Computed values

With GGA-PBE, we obtain for In2Ga3AlN6 (Cm) (+2.4% biaxial strain in the (100) plane) a lattice constant a of 12.12 Å, a lattice constant b of 3.388 Å, a lattice constant c of 8.055 Å, a density of 5.740 g/cm³, a mean distance to the nearest neighbour of 1.995 Å and a shortest distance from N to its first shell of neighbours of 1.948 Å.
With r²SCAN, we obtain for K₆ZnSe₄ (P6₃mc, hexagonal) (P = 0.5 GPa) a lattice constant a of 10.13 Å, a lattice constant c of 7.819 Å, a density of 2.942 g/cm³, a mean distance to the nearest neighbour of 2.923 Å, a shortest distance from Se to its first shell of neighbours of 2.522 Å and a longest distance from Se to its first shell of neighbours of 2.526 Å.
Calculations on Al₃GaN₄ (Pm3̄m, cubic) (P = 4 GPa) with GGA-PBEsol yield a lattice constant a of 4.077 Å, a density of 5.065 g/cm³, a mean distance to the nearest neighbour of 2.038 Å, a shortest distance from Al to its first shell of neighbours of 2.038 Å, a longest distance from Al to its first shell of neighbours of 2.038 Å and a change in volume of -1.521 %.
With GGA-PBE, we obtain for AuCuV₂O₄ (P6̄m2, hexagonal) (P = 15 GPa) a lattice constant a of 2.737 Å, a lattice constant c of 12.94 Å, a density of 8.430 g/cm³, a mean distance to the nearest neighbour of 1.950 Å and a mean distance from the O site to its 4 nearest neighbours of 1.987 Å.
Calculations on CdSnO₃ (C2/m, monoclinic) ((100) plane strained biaxially by +1.6%) with GGA-PBEsol yield a lattice constant a of 11.86 Å, a lattice constant b of 3.309 Å, a lattice constant c of 7.457 Å, a density of 6.620 g/cm³, a mean distance to the nearest neighbour of 2.062 Å and a shortest distance from O to its first shell of neighbours of 2.008 Å. Experiment gives unstrained CdSnO3 (perovskite type, Pnma) a density of 7.615 g/cm³ (X-ray cell volume).
With GGA-PBE, we obtain for SnGe2STe2 (Cm) (+1% uniaxial strain along [010]) a lattice constant a of 7.659 Å, a lattice constant b of 4.247 Å, a lattice constant c of 10.24 Å, a density of 5.497 g/cm³, a mean distance to the nearest neighbour of 2.723 Å and a shortest distance from Sn to its first shell of neighbours of 2.766 Å.
With PBE+U, we obtain for Li₃Fe₃TiO₈ (R3̄m, rhombohedral) a lattice constant a of 5.972 Å and a lattice constant c of 14.74 Å.
Calculations on TiPt₃SSe₇ (P3m1, trigonal) ((112̄0) plane strained biaxially by -1.2%) with PBE+D3(BJ) yield a lattice constant a of 3.670 Å, a lattice constant c of 20.16 Å, a density of 8.522 g/cm³, a mean distance to the nearest neighbour of 2.499 Å, a shortest distance from Ti to its first shell of neighbours of 2.457 Å and a longest distance from Ti to its first shell of neighbours of 2.619 Å.
Calculations on HfTiV₂O₈ (P2, monoclinic) (P = 4.5 GPa) with GGA-PBEsol yield a lattice constant a of 5.353 Å, a lattice constant b of 5.367 Å, a lattice constant c of 5.424 Å, a density of 5.579 g/cm³, a mean distance to the nearest neighbour of 1.905 Å and a shortest distance from V to its first shell of neighbours of 1.870 Å.
Calculations on ZrTiGe₂Si₂ (C2, monoclinic) with r²SCAN yield a lattice constant a of 5.053 Å, a lattice constant b of 8.665 Å, a lattice constant c of 5.104 Å, a density of 5.819 g/cm³, a mean distance to the nearest neighbour of 2.638 Å and a β of the conventional cell of 119.6 °.
Calculations on CuAlSe2 (Amm2) (+2% biaxial strain in the (001) plane) with rev-vdW-DF2 yield a lattice constant a of 3.626 Å, a lattice constant b of 3.601 Å, a lattice constant c of 12.84 Å, a density of 4.923 g/cm³, a mean distance to the nearest neighbour of 2.514 Å and a shortest distance from Al to its first shell of neighbours of 2.414 Å. In experiments on unstrained CuAlSe2 (chalcopyrite, I-42d), the density is 4.7 g/cm³.
With GGA-PBEsol, we obtain for Sr₂TiSnO₆ (P4/mmm, tetragonal) a lattice constant a of 3.986 Å, a lattice constant c of 7.935 Å, a density of 5.767 g/cm³ and a mean distance to the nearest neighbour of 2.121 Å.
With r²SCAN, we obtain for antifluorite Mg₂Ge (Fm3̄m, cubic) a lattice constant a of 6.355 Å, a density of 3.138 g/cm³, a mean distance to the nearest neighbour of 2.752 Å, a shortest distance from Mg to its first shell of neighbours of 2.752 Å and a longest distance from Mg to its first shell of neighbours of 2.752 Å. When it is measured, a = 6.361 Å (CaF2 type, X-ray powder diffraction) and the density is 3.09 g/cm³ (298 K).
Calculations on Nd2Mn12P7 (P-3) with GGA-PBE yield a lattice constant a of 9.436 Å and a lattice constant c of 3.594 Å.
Calculations on MnSnO3 (R3c) with GGA-PBEsol yield a lattice constant a of 5.373 Å, a lattice constant c of 14.06 Å, a density of 6.283 g/cm³ and a mean distance to the nearest neighbour of 2.059 Å.
Calculations on Pb2SeTe (R-3m) with GGA-PBEsol yield a lattice constant a of 4.435 Å, a lattice constant c of 21.71 Å, a density of 8.362 g/cm³ and a mean distance to the nearest neighbour of 3.102 Å.
Calculations on Sb₄SeTe₅ (C2/m, monoclinic) with PBE+D3(BJ) yield a lattice constant a of 19.93 Å, a lattice constant b of 4.229 Å, a lattice constant c of 7.318 Å, a density of 6.534 g/cm³, a mean distance to the nearest neighbour of 3.006 Å and a β of the conventional cell of 97.02 °.
Calculations on BaPd₂PAs (P4/mmm, tetragonal) ((001) plane strained biaxially by +2%) with GGA-PBEsol yield a lattice constant a of 4.350 Å, a density of 7.151 g/cm³, a mean distance to the nearest neighbour of 2.668 Å, a shortest distance from As to its first shell of neighbours of 2.549 Å, a longest distance from As to its first shell of neighbours of 2.659 Å and a strain normal to the (001) plane of -2.083 %.
Calculations on Ti₄Nb₃Al₉ (P4/mmm, tetragonal) ((001) plane strained biaxially by -1%) with GGA-PBEsol yield a lattice constant a of 5.543 Å, a lattice constant c of 8.210 Å, a density of 4.694 g/cm³, a mean distance to the nearest neighbour of 2.769 Å, a shortest distance from Ti to its first shell of neighbours of 2.771 Å and a longest distance from Ti to its first shell of neighbours of 2.839 Å. As measured, unstrained Ti4Nb3Al9 (P4/mmm) has a = 5.607, c = 8.27 Å (X-ray diffraction).
With GGA-PBEsol, we obtain for Sr2PbO4 (Pbam) (-0.75% uniaxial strain along [100]) a lattice constant a of 6.104 Å, a lattice constant b of 10.13 Å, a lattice constant c of 3.510 Å, a density of 6.833 g/cm³, a mean distance to the nearest neighbour of 2.281 Å and a shortest distance from Pb to its first shell of neighbours of 2.129 Å. When Sr2PbO4 (orthorhombic Pbam) is measured, a = 6.159, b = 10.078, c = 3.502 Å (single crystal, single-crystal X-ray diffraction, on the paper's own axes).
Calculations on Mo2SSe2Te (P3m1) (-1.6% biaxial strain in the (0001) plane) with PBE+D3(BJ) yield a lattice constant a of 3.244 Å, a lattice constant c of 12.90 Å, a density of 7.196 g/cm³, a mean distance to the nearest neighbour of 2.512 Å, a shortest distance from Mo to its first shell of neighbours of 2.412 Å and a longest distance from Mo to its first shell of neighbours of 2.694 Å.
With r²SCAN, we obtain for In₄BP₅ (Cm, monoclinic) ((001) plane strained biaxially by -1%) a lattice constant a of 12.99 Å, a lattice constant b of 3.920 Å, a lattice constant c of 9.801 Å, a density of 4.696 g/cm³, a mean distance to the nearest neighbour of 2.322 Å and a shortest distance from In to its first shell of neighbours of 2.505 Å.
With GGA-PBE, we obtain for SnIn2GeO6 (P-6m2) (at 16 GPa) a lattice constant a of 3.440 Å, a density of 6.957 g/cm³, a mean distance to the nearest neighbour of 2.052 Å and a mean distance from the Sn site to its 3 nearest neighbours of 1.986 Å.
Calculations on Cs₂AgGaCl₆ (P4/mmm, tetragonal) (P = 2 GPa) with GGA-PBEsol yield a lattice constant a of 4.981 Å, a lattice constant c of 10.09 Å, a density of 4.350 g/cm³, a mean distance to the nearest neighbour of 2.625 Å, a shortest distance from Ag to its first shell of neighbours of 2.490 Å and a longest distance from Ag to its first shell of neighbours of 2.490 Å.
Calculations on NaLaMn₂O₆ (P4/mmm, tetragonal) (non-spin-polarized) with GGA-PBEsol yield a lattice constant a of 3.741 Å, a lattice constant c of 7.358 Å, a density of 5.932 g/cm³ and a mean distance to the nearest neighbour of 1.983 Å.
With GGA-PBE, we obtain for B20 RhSi (P213) a lattice constant a of 4.719 Å, a density of 8.281 g/cm³ and a mean distance to the nearest neighbour of 2.498 Å. When it is measured, a = 4.675 Å (FeSi type (B20), X-ray diffraction) and the density is 8.5 g/cm³ (B20, X-ray density).
Calculations on γ-InSe (R3m) with PBE+D3(BJ) yield a lattice constant a of 4.038 Å, a lattice constant c of 24.92 Å, a density of 5.486 g/cm³, a mean distance to the nearest neighbour of 2.662 Å, a shortest distance from In to its first shell of neighbours of 2.662 Å and a longest distance from In to its first shell of neighbours of 2.794 Å. As measured, InSe (R3m) has a = 4 Å (rhombohedral, X-ray diffraction) and a density of 5.59 g/cm³ (rhombohedral).
Calculations on MgZn₅O₆ (P3m1, trigonal) ((0001) plane strained biaxially by +1%) with GGA-PBE yield a lattice constant a of 3.324 Å, a lattice constant c of 15.67 Å, a density of 4.952 g/cm³, a mean distance to the nearest neighbour of 2.008 Å, a shortest distance from Mg to its first shell of neighbours of 1.996 Å and a longest distance from Mg to its first shell of neighbours of 2.003 Å.
Calculations on HfTi₃O₈ (Cm, monoclinic) with GGA-PBE yield a lattice constant a of 12.53 Å, a lattice constant b of 3.826 Å, a lattice constant c of 6.718 Å, a density of 4.849 g/cm³, a mean distance to the nearest neighbour of 1.882 Å and a β of the conventional cell of 106.9 °.
Calculations on CuZr (Pm-3m) with LDA yield a lattice constant a of 3.192 Å, a density of 7.902 g/cm³, a mean distance to the nearest neighbour of 2.764 Å, a shortest distance from Cu to its first shell of neighbours of 2.764 Å and a longest distance from Cu to its first shell of neighbours of 2.764 Å. In experiments on CuZr (Pm-3m), a = 3.262 Å (CsCl type). In experiments on CuZr (amorphous), the density is 7.3 g/cm³ (metallic glass).
With PBE+U, we obtain for TlNiHfF₇ (Cmcm, orthorhombic) a lattice constant a of 6.541 Å, a lattice constant b of 11.32 Å and a lattice constant c of 8.069 Å.
With GGA-PBEsol, we obtain for Mn₃ZnF₈ (P4̄2m, tetragonal) (+2.4% strain applied along the [001] axis) a lattice constant a of 5.129 Å, a lattice constant c of 5.295 Å, a density of 4.556 g/cm³, a mean distance to the nearest neighbour of 2.056 Å, a shortest distance from Mn to its first shell of neighbours of 2.124 Å and a longest distance from Mn to its first shell of neighbours of 2.402 Å.